Calculated properties

AlInN5Sc3 (No. 107), (110) face, film thickness 4.4 Å
functional: DFT (PBEsol)
E_vac − E_VBM: 3.8 eV

P2SSi2 (No. 36), (010) face, film thickness 9.4 Å
functional: DFT (PBEsol)
E_vac − E_VBM: 5.5 eV

AsClInLi (No. 160), (11-20) face, film thickness 4.2 Å
functional: SCAN
E_vac − E_VBM: 5.6 eV

S3SeTi2 (No. 8), 2D slab, number of layers: 1
functional: PBE+rVV10L
E_vac − E_VBM: 6.3 eV

2H-CuGaO2 (No. 194), (10-10) face, film thickness 12.7 Å
functional: DFT (PBEsol)
E_vac − E_VBM: 5.0 eV

Al3As2Ga2P3 (No. 44), (100) face, film thickness 7.9 Å
functional: r2SCAN meta-GGA
E_vac − E_VBM: 5.7 eV

HfO4Ti (No. 31), (100) face, film thickness 7.8 Å
functional: DFT (PBE)
E_vac − E_VBM: 7.4 eV

HfPtS4 (No. 10), 2D slab, number of layers: 1
functional: HSE06@PBE
remark: doubtful: the cell's symmetry or starting geometry may have kept it from a lower structure
E_vac − E_VBM: 6.6 eV

O2Si, thin film exposing the (0001) face, ~7 Å thick
functional: DFT (PBE)
E_vac − E_VBM: 8.4 eV

GeSi3O8 (Cmmm), (100) surface, 9.1 Å film
functional: HSE06@PBE
E_vac − E_VBM: 9.1 eV

ZrMoTeO8 (P3m1), sheet, 1 layer
functional: HSE06@PBE
remark: doubtful
E_vac − E_VBM: 10.4 eV

Ga2SSe (No. 156), 2D slab, 2-layer stack
functional: PBE+D3(BJ)
remark: doubtful
E_vac − E_VBM: 5.4 eV

rhombohedral Sb2Se3, 2D slab, 3-layer stack
functional: PBE+D3(BJ)
E_vac − E_VBM: 5.1 eV
experiment: Sb2Se3 (orthorhombic, Pbnm setting, Pnma): ionisation energy 5.13 eV ((100) face, XPS valence band edge and secondary electron cut-off)

InTe (No. 140), (101) face, film thickness 5.4 Å
functional: DFT (PBEsol)
E_vac − E_VBM: 4.7 eV

AgPb4O4Cl (P4/n), sheet, 2 layers
functional: DFT-LDA
E_vac − E_VBM: 5.6 eV

HfSe2Te2Zr, 2D slab
functional: r2SCAN meta-GGA
E_vac − E_VBM: 5.1 eV

CdNa2Se4Sn (No. 12), (010) face, film thickness 9.9 Å
functional: DFT (PBEsol)
E_vac − E_VBM: 4.9 eV

SSeZn2 (No. 8), (010) face, film thickness 5.8 Å
functional: DFT (PBEsol)
E_vac − E_VBM: 5.8 eV

costibite CoSSb (No. 31), (100) face, film thickness 3.6 Å
functional: DFT (PBEsol)
E_vac − E_VBM: 4.8 eV

TiVO4 (Pmn21), (100) surface, 4.4 Å film
functional: r2SCAN meta-GGA
E_vac − E_VBM: 5.7 eV

R8 Ge, (10-10) face, H-terminated 3.6 Å slab
functional: RPBE
E_vac − E_VBM: 5.3 eV

Hg2Te3Zn, thin film exposing the (010) face, ~13 Å slab cut parallel to the {110} planes of the cubic parent structure
functional: RPBE+D3
E_vac − E_VBM: 4.8 eV

CaCuP (No. 194), (11-20) face, film thickness 6.1 Å
functional: DFT (PBE)
E_vac − E_VBM: 4.1 eV

C2Li4N3P (No. 38), (110) face, film thickness 8.0 Å
functional: DFT (PBE)
E_vac − E_VBM: 4.9 eV